Calculated properties

AgBTe2 in I-42d, no. 122 by DFT-r2SCAN => net moment 0.0 μB per atom
Cl24Li6NaPb8 in P-1, no. 2, (02-1) face by DFT-r2SCAN => surface energy 0.3 J/m²
Al3Th in Pm-3m, no. 221 by DFT-r2SCAN => volume 22 Å³ per atom
GaClF2 in P4/ncc by DFT-HSE06 => computed band gap 3.6 eV
Au4Zn in C2/m, no. 12 by DFT-r2SCAN => density 16.77 g/cm³, energy above competing phases 23 meV/atom, cohesive energy 3.13 eV/atom, states at Fermi level 0.27 per eV per atom
Ca3Sn2Te4 in R-3m, no. 166 by DFT-HSE06 => computed band gap 0.3 eV
Ag4Cd7CuIIn4Se15 in P1, no. 1, (11-1) face by DFT-r2SCAN => surface energy 0.3 J/m²
Nb2ReRuAu2 in Pmma by DFT-PBEsol => energy of formation -0.1 eV per atom
CuHg2GaTe4 in I-42m by DFT-HSE06 => computed least direct gap 0.59 eV
Cd3P2Se2Th in R3m, no. 160 by r²SCAN+rVV10 => density 6.04 g/cm³, energy above competing phases 70 meV/atom, cohesive energy 3.65 eV/atom
LiMg4Zn2AlO8 in I4/mmm by a hybrid's calculation of manganese's light (HSE06 ΔSCF on r²SCAN+U's structure, scaled to measurement) => energy of Mn²⁺'s emission 1.53 eV
Fe6Ga in R-3m, no. 166, (01-18) face by DFT-r2SCAN => surface energy 2.4 J/m²
B4Cr4Ga in Immm, no. 71 by DFT-r2SCAN => density 6.39 g/cm³, energy above competing phases 23 meV/atom, cohesive energy 4.97 eV/atom, states at Fermi level 0.48 per eV per atom
Ge2InSc2 in P4/mbm, no. 127, (100) face, a different cut by DFT-r2SCAN => surface energy 0.7 J/m²
FeRu3Te4Zr4 in I-42m, no. 121, (102) face by HSE06, as a correction to r²SCAN+rVV10 => ionisation energy by HSE06 at the most stable face 3.86 eV, electron affinity by HSE06 2.06 eV
FeAl10Mo9O30 in P1 by r²SCAN+U => energy of formation -2.6 eV per atom
Ge8Pt7Sc16 in Pm, no. 6 by DFT-r2SCAN => volume 20 Å³ per atom
Bi3La6RuSe2 in C2/m, no. 12 by r²SCAN+rVV10 (remark: the magnetic order is undecided) => largest atomic moment 0.05 μB, magnetisation 0.03 T, size of the spin polarisation at Fermi level 66 %, lead of parallel spins over the best other order 3 meV per magnetic atom
CsTh2As3 in P-6m2 by r²SCAN+rVV10 => density 6.92 g/cm³, energy above competing phases 63 meV/atom, cohesive energy 5.04 eV/atom
Al2S3 in Pbcn by DFT-PBEsol => energy of formation -1.0 eV per atom [experiment: Al2S3 (P61): formation enthalpy = -172.9 kcal/mol, or -1.5 eV/atom (298 K, combustion microbomb calorimetry)]
Er2S3 in Pnma, no. 62 by DFT-HSE06 (remark: 4f levels left out) => computed least direct gap 1.38 eV [experiment: Er2S3 (monoclinic, P21/m): band gap = 2.58 eV (single crystal)]
Al2AsSb in Pmc21, no. 26 by DFT-HSE06 => computed band gap 1.5 eV
Mo3NPt in Pm-3m, no. 221, (110) face by DFT-r2SCAN => work function 3.6 eV
Fe13Ga3 in Amm2, no. 38 by DFT-r2SCAN => energy of formation -0.1 eV per atom